{"formula": "GaY₆Se₅", "sg": "C2/m, no. 12", "xc": "r²SCAN+rVV10", "shear modulus μ [GPa]": 48, "elastic modulus [GPa]": 120}
{"formula": "ordered In₀.₅Ga₁.₅O₃", "sg": "P-1, no. 2", "xc": "r²SCAN", "average volume per atom [Å³ per atom]": 11}
{"formula": "Mo₂CaO₄", "sg": "Fd-3m, no. 227", "case": "neutral V_{O}, μ_O at the O-rich limit", "xc": "r²SCAN+U", "formation energy E_f [eV]": 5.3}
{"formula": "NbCaO₄", "sg": "P2₁/c, no. 14", "xc": "a hybrid's calculation of manganese's light (HSE06 ΔSCF on r²SCAN+U's structure, scaled to measurement)", "Mn²⁺ emission energy [eV]": 1.53}